When LaVO3 (perovskite, Pnma) is measured, a = 7.842 Å (doubled cubic or pseudocubic cell, 8 ABX3 formulas, on the paper's own axes).
Task: estimate the PBE result for orthorhombic LaVO3 (-1% equibiaxial strain in (001)).
Answer: lattice constant a 5.538 Å, lattice constant b 7.804 Å, lattice constant c 5.600 Å, density 6.528 g/cm³, mean distance to the nearest neighbour 2.087 Å and shortest distance from O to its first shell of neighbours 2.000 Å

Task: estimate the PBE result for Hf3VCN3 (No. 107) (-1% equibiaxial strain in (001)) (remark: doubtful).
Answer: lattice constant a 4.442 Å, lattice constant c 9.044 Å, density 11.92 g/cm³, mean distance to the nearest neighbour 2.182 Å, shortest distance from V to its first shell of neighbours 2.078 Å and longest distance from V to its first shell of neighbours 2.476 Å

Q: What does PBE give for Pt5RuGe2Si (Pm)?
A: The lattice constant a is 6.397 Å, the lattice constant b is 3.755 Å, the lattice constant c is 6.468 Å, the density is 14.91 g/cm³, the mean distance to the nearest neighbour is 2.440 Å and the β of the conventional cell is 116.4 °.

Q: What does PBE+D3(BJ) give for TaNbS4 (P-3m1)?
A: The lattice constant a is 3.325 Å, the lattice constant c is 23.07 Å, the density is 6.047 g/cm³ and the mean distance to the nearest neighbour is 2.466 Å.

When NbN (P63/mmc) is measured, a = 2.965, c = 5.535 Å (δ', hexagonal). When NbN (δ, cubic, Fm-3m) is measured, the density is 8.3 g/cm³.
Task: estimate the PBE result for δ′-NbN.
Answer: lattice constant a 2.983 Å, lattice constant c 5.570 Å, density 8.272 g/cm³ and mean distance to the nearest neighbour 2.215 Å

Task: estimate the PBEsol result for HfTiV2O8 (No. 6) (-1% equibiaxial strain in (001)).
Answer: lattice constant a 5.801 Å, lattice constant b 3.760 Å, lattice constant c 9.070 Å, density 3.830 g/cm³, mean distance to the nearest neighbour 1.825 Å and shortest distance from Hf to its first shell of neighbours 1.915 Å

Task: estimate the PBE+U result for Gd4CoGa12 (No. 229).
Answer: lattice constant a 8.647 Å

Q: What does PBE give for CoPd2Au2Cu (No. 6) (+2% equibiaxial strain in (001))?
A: The lattice constant a is 5.016 Å, the lattice constant b is 2.851 Å, the lattice constant c is 6.509 Å, the density is 13.01 g/cm³, the mean distance to the nearest neighbour is 2.619 Å and the shortest distance from Pd to its first shell of neighbours is 2.563 Å.

Q: What does PBE+U give for Mn2FeAsO7 (No. 8)?
A: The lattice constant a is 6.105 Å, the lattice constant b is 9.037 Å, the lattice constant c is 5.140 Å and the β of the conventional cell is 97.80 °.

Q: What does PBEsol give for Ru3Co (No. 44)?
A: The lattice constant a is 2.662 Å, the lattice constant b is 8.316 Å, the lattice constant c is 4.546 Å, the density is 11.95 g/cm³, the mean distance to the nearest neighbour is 2.561 Å and the shortest distance from Co to its first shell of neighbours is 2.558 Å.

Q: What does LDA give for AlGe2TaO6 (No. 225) (at a pressure of 2 GPa)?
A: The lattice constant a is 7.562 Å, the density is 6.900 g/cm³, the mean distance to the nearest neighbour is 2.019 Å, the shortest distance from Ge to its first shell of neighbours is 2.674 Å, the longest distance from Ge to its first shell of neighbours is 2.674 Å and the change in volume is -0.923 %.

Q: What does PBE give for YCoGa (No. 62)?
A: The lattice constant a is 7.057 Å, the lattice constant b is 4.409 Å and the lattice constant c is 6.883 Å.

Q: What does PBEsol give for Ba2ZrTiO6 (Amm2) (+2% biaxial strain in the (001) plane)?
A: The lattice constant a is 8.249 Å, the lattice constant b is 5.967 Å, the lattice constant c is 5.812 Å, the density is 5.917 g/cm³, the mean distance to the nearest neighbour is 2.133 Å and the shortest distance from O to its first shell of neighbours is 1.845 Å.

Task: estimate the PBE result for MgTeO (No. 146).
Answer: lattice constant a 8.374 Å, lattice constant c 10.43 Å, density 5.282 g/cm³ and mean distance to the nearest neighbour 2.129 Å

Task: estimate the PBEsol result for Cd3Zn3S5Se (No. 8) (-0.5% equibiaxial strain in (001)).
Answer: lattice constant a 19.59 Å, lattice constant b 3.949 Å, lattice constant c 6.942 Å, density 4.812 g/cm³, mean distance to the nearest neighbour 2.376 Å and shortest distance from Se to its first shell of neighbours 2.440 Å

When GeS (Pnma) is measured, a = 10.47, b = 3.64, c = 4.3 Å (295 K, on the paper's own axes). When unstrained GeS (orthorhombic, Pnma) is measured, the density is 4.24 g/cm³.
Task: estimate the rev-vdW-DF2 result for orthorhombic GeS (Pnma) (+2% biaxial strain in the (100) plane).
Answer: lattice constant a 10.47 Å, lattice constant b 3.759 Å, lattice constant c 4.363 Å, density 4.050 g/cm³, mean distance to the nearest neighbour 2.458 Å and shortest distance from Ge to its first shell of neighbours 2.458 Å